Calculated properties

r²SCAN predicts that YCu2O4 in C2/c has a distance to the next valence band of its spin of 0.86 eV.
r²SCAN+rVV10 gives CaLaAuTe3 in P21/m a bulk over shear modulus of 2.27, a longitudinal sound speed of 3.05 km/s, a transverse sound speed of 1.61 km/s, a mean sound speed of 1.80 km/s, a Debye temperature of 169 K and a minimum lattice thermal conductivity of 0.35 W/(m K).
r²SCAN gives CsAuGa2 in Cmcm a unscreened plasma energy of free electrons of 3.42 eV, a least unscreened plasma energy over polarisations of 1.22 eV, a lowest plasmon of 7.33 eV, a plasmonic quality −ε1/ε2 at 633 nm of 0.23, a sunlight absorbed by an opaque piece of 50 % and a daylight through a 10 nm film of 44 %.
r²SCAN+rVV10 gives Hg2GeTe4 in I-4 an electron density of states mass of 0.071 m_e, an effective density of conduction states at 300 K of 4.7e+17 per cm³, a distance to the next conduction band of 1.00 eV, a hole mass of 0.40 m_e, a hole density of states mass of 0.95 m_e and an effective density of valence states at 300 K of 2.3e+19 per cm³. In experiments on it, the hole mass is 0.21 m_e (polycrystal, 323 K, density-of-states mass from Seebeck and Hall data).